Calculated properties

crystal  symmetry  case  theory  remark  result  experiment
NiYBC(110)  No. 129  nonmagnetic calculation  PBEsol  -  surface energy 1.72 J/m2  -
Ti11Ba2O24  No. 1  -  r2SCAN+U  -  energy of formation -3.32 eV/atom  -
RhCrTi2  No. 225  -  r2SCAN  -  net moment 0.20 μB/atom  -
Gd3InO6  Ia-3  -  r2SCAN  -  calculated band gap 2.54 eV  -
HfMnNi4  F-43m  -  r2SCAN  -  energy of formation -0.41 eV/atom  -
C2H6S2  P21/c  -  evGW0 from r2SCAN  -  least direct gap by evGW0 6.87 eV  -
beta-K2SO4-type Cs2SeO4  No. 62  -  diffusion Monte Carlo on cohesion (with LDA's fixed nodes)  -  cohesive energy by diffusion Monte Carlo 3.75 eV per atom  -
CoFe6Si  No. 123  -  r2SCAN  -  shear modulus 86 GPa; Young's modulus 224 GPa  -
SmVSb3  Pbcm  -  r2SCAN  -  energy of formation -0.68 eV/atom  -
Mg5P8(021)  No. 12  -  r2SCAN  -  surface energy 0.78 J/m2  -
Ga2Mn(100)  No. 123  -  r2SCAN  -  work function 4.20 eV  -
Ag3NaO2  No. 72  -  HSE06  -  calculated band gap 1.78 eV  -
Be2MgH6  No. 15  -  r2SCAN+rVV10  -  density 1.04 g/cm³; energy above competing phases 18 meV/atom; cohesive energy 2.76 eV/atom  -
TiGeSi  No. 63  -  r2SCAN  -  volume 15.1 Å³/atom  -
α-GaAgO2  No. 166  -  HSE06  -  calculated band gap 2.05 eV  optical gap 2.4 eV (powder, optical onset)
AgSrTeF  No. 129  -  HSE06  -  calculated least direct gap 2.29 eV  -
Fe2MnB4  No. 71  j: 0.4, double counting: fixed, bands: r2scan, kelvin: 600  r2SCAN+DMFT at 600 K with J = 0.4 eV and a fixed double counting  -  magnetic ions' share of the states at the poorer edge of the gap by DMFT, taken as 0 if there is no gap or a wide band sets it 0.00 %  -
PtTc3Ti4(001)  No. 47  -  r2SCAN  -  surface energy 2.46 J/m2  -
In4CdSb4Se  No. 160  -  r2SCAN+rVV10  -  net moment 0.00 μB/atom  -
SnGa2MgN4  No. 7  -  r2SCAN  -  volume 12.6 Å³/atom  -
Y2FeAl3  R-3m  -  r2SCAN  -  net moment 0.43 μB/atom  -
InAsO3  No. 62  -  HSE06  -  calculated band gap 3.33 eV  -
Ir4EuSm  No. 216  -  r2SCAN  -  volume 18.3 Å³/atom  -
Ca5Si3(112)  No. 140  -  r2SCAN  -  work function 2.26 eV  -
TlAsO2  Cc  -  HSE06  -  calculated band gap 3.34 eV  -
Pd2MgCa2  No. 71  -  r2SCAN  -  bulk modulus 59 GPa  -
Sn3ZnNa2  No. 8  -  r2SCAN  -  volume 26.1 Å³/atom  -
C14 Fe2Zr(0001)  No. 194  -  r2SCAN  -  surface energy 2.40 J/m2  -
CdInAlS4  I-4  -  r2SCAN  -  density 3.75 g/cm³; energy above competing phases 23 meV/atom; cohesive energy 3.66 eV/atom  -
geikielite (MgTiO3)  R-3  -  G₀W₀@r2SCAN, before the exciton  -  calculated band gap by G0W0, before the exciton 5.92 eV  -
antifluorite Na2Te  -  -  r2SCAN  -  energy of formation -1.13 eV/atom  formation enthalpy -343.2 kJ/mol, or -1.186 eV/atom
Nb2Pm3N6  No. 139  -  PBEsol+DMFT at 600 K, paramagnetic  4f moments left out; 4f levels left out  mass enhancement by DMFT 1.03; electronic heat capacity coefficient γ by DMFT, per formula unit 3.4 mJ/(mol K²); instantaneous local moment by DMFT 1.525 μB; lasting local moment by DMFT 0.06 μB; paramagnet's gap by DMFT 0.0 eV  -